First-principles data

PbRu2NbO6 (P4/mmm) / PBEsol / theoretical electronic band gap 0.00 eV
BeAu4O6 (#166) / SevenNet-l3i5 (machine-learned potential) / ΔH_f -0.30 eV atom⁻¹
ordered NiGe0.5Si0.5 (#26), +3% [100] uniaxial strain / PBEsol / lattice parameter a 3.489 angstrom / cell length b 5.557 angstrom / unit-cell parameter c 5.167 angstrom / volumetric mass density 7.231 g/cc / avg. NN distance r_NN 2.294 angstrom / shortest center-to-vertex distance in the Ge coordination polyhedron 2.318 angstrom
ordered Mg0.75Cd0.25 (#221) / PBEsol / electronic DOS in a window of about ±0.2 eV centered on the Fermi energy 0.406 states/eV per atom / average Fermi velocity 10.36 10⁵ m/s
PbHgTe2 (R-3m) / vdW-DF-cx / C13 41.68 GPa / C33 64.29 GPa / C44 17.54 GPa / ν (Hill average) 0.365 / isotropic aggregate V_P 2.789 km s⁻¹ / v_t (polycrystal) 1.286 km s⁻¹
Na4Cd2CS2 (#123) / PET-MAD-S 1.6 (machine-learned potential) / cell volume per atom 20.5 Å³/atom
In2GaAlN4 (I-4) / PET-OMat-S (machine-learned potential) / cell volume per atom 13.4 Å³/atom
ordered Hf0.5Ti0.5O2 (#119), +2% uniaxial deformation along [001], cell otherwise fixed / PBEsol / lowest ω_opt(Γ) (< 0 if imaginary) -116.3 1/cm
zirconium(IV) chloride (#15) / PBE+D3(BJ) / static dielectric constant ε_0 6.1
VFeC (#156) / PBEsol (remark: doubtful) / net magnetic moment μ 0.35 μB per atom
β-mercuric sulfide (#216) / r2SCAN+SOC / cell volume per atom 26.0 Å³/atom [measured: volume 25.05 Å³/atom (diffraction)]
GeSi2O6 (C222), at 4 GPa / PBEsol / theoretical electronic band gap 4.75 eV
PdSeS (#29), biaxially strained by +0.75% in the (001) plane / rVV10 / cell volume per atom 21.6 Å³/atom
niobium monophosphide (#187) / SevenNet-0 (machine-learned potential) / cell volume per atom 16.2 Å³/atom
ZrAg5Sn2 (#25), biaxially strained by +2% in the (100) plane / PET-OMAD-S (machine-learned potential) (remark: doubtful: it relaxed to a cell whose proportions differ from the given one's by over 8%) / strain energy per atom 6.119 meV/atom / average in-plane stress (tensile positive) 2.395 GPa
WGeO4 (#198) / r²SCAN / theoretical electronic band gap 3.90 eV